RuCo4Ni5 [P3m1, no. 156] | DFT-PBEsol | lattice constant a 2.499 Å | lattice constant c 19.95 Å | density 9.698 g/cm³ | mean distance to the nearest neighbour 2.445 Å
Sb4SSeTe4, sheet, +2% uniaxial strain along a shortest lattice vector | HSE06@PBE (remark: doubtful) | ionization potential 5.17 eV
MgMnSe2 [P-4m2, no. 115], +1% (001) biaxial strain | DFT-PBEsol | strain normal to the (001) plane -1.534 %
Ni3Se4 [R-3m, no. 166] | rev-vdW-DF2 | density of states within about 0.2 eV of the Fermi level 0.448 states/eV per atom
C7H7ClO4 [P-1, no. 2], +4.5% (010) biaxial strain | HSE06+D3 | longest distance from Cl to its first shell of neighbours 1.723 Å
Mg2Ge5ZnO8 [P4mm, no. 99], 1 GPa | rev-vdW-DF2 | onset of strong absorption (10 per μm) 2.715 eV | reflectance at 589 nm 23.14 % | refractive index at 589 nm 2.832 | extinction coefficient at 589 nm 0.230 | refractive index at 193 nm 1.920 | extinction coefficient at 193 nm 1.466
In3Ga3P5As [P3m1], +1% uniaxial strain along [1-100] | HSE06@PBE | calculated smallest direct gap 1.262 eV
9R-ZnS | DFT-PBEsol | elastic constant C13 46.42 GPa | elastic constant C33 148.0 GPa | elastic constant C44 29.08 GPa | Poisson's ratio (Hill average) 0.310 | longitudinal speed of sound in a polycrystal 5.438 km/s | transverse speed of sound in a polycrystal 2.855 km/s [experiment: ZnS (F-43m): Poisson's ratio 0.318 (isotropic average of measured elastic constants), transverse speed of sound 2.78 km/s (from the shear modulus and density); ZnS (phase not stated): longitudinal speed of sound 5.51 km/s]
In2CN2O2 [P6_3/mmc, no. 194] | BEEF-vdW | mean electron effective mass 0.40 electron masses
Sr3Al2O6 [I4/mmm, no. 139], +2.4% (100) biaxial strain | SevenNet-0 (machine-learned potential) | energy relative to the unstrained cell 7.602 meV/atom | mean in-plane stress, positive in tension 3.677 GPa
HfMo6P4 [P-6m2, no. 187], 6 GPa | DFT-HSE06 | calculated band gap 0.00 eV
Pb2ZnHgTe4 [P2/m] | PET-OMAD-S (machine-learned potential) | bulk modulus 48 GPa
Mg3Y3AuSi2 [P-62m, no. 189] | r2SCAN-L | density of states within about 0.2 eV of the Fermi level 0.269 states/eV per atom
Ti2PSn [P63/mmc] | DFT-r2SCAN | volume 18.0 Å³ per atom
Hf2ZrGeO8 [C2/m] | DFT-r2SCAN | density 7.665 g/cm³ | mean distance to the nearest neighbour 1.974 Å | lattice constant a 9.368 Å | lattice constant b 6.316 Å | lattice constant c 4.751 Å | β of the conventional cell 90.03 °
WHf3S4Se4 [R3m, no. 160] | DFT-r2SCAN | volume 23.1 Å³ per atom
NaScO2 [P6_3/mmc, no. 194] | TM | volume 11.9 Å³ per atom [experiment: NaScO2 (R-3m): volume 11.77 Å³/atom (diffraction)]
Nb2MoRu4Ag [P4/mmm] | DFT-PBEsol | density of states within about 0.2 eV of the Fermi level 0.815 states/eV per atom
C17H15NO4 [P1, no. 1], 1.5 GPa | BEEF-vdW (remark: doubtful: the cell isn't fully relaxed) | volume 9.3 Å³ per atom [experiment: C17H15NO4 (P1) at ambient pressure: volume 10.02 Å³/atom (293 K, diffraction)]
ScZr2NbC4 [Cmmm, no. 65] | PET-OMAD-S (machine-learned potential) | energy relative to the P2/m order -7.095 meV/atom
Sr6TaO8 [Fm-3m, no. 225] | DFT-r2SCAN | volume 17.7 Å³ per atom
Cd4MnS4Se [I-4, no. 82], spins antiparallel between neighbouring (101) planes | DFT-PBEsol | volume 24.3 Å³ per atom
WSBr2I2 [P1] | M05-2X | calculated band gap 4.06 eV
NaAg2PS4 [I-42m, no. 121] | PET-OMat-S (machine-learned potential) | formation energy -0.44 eV per atom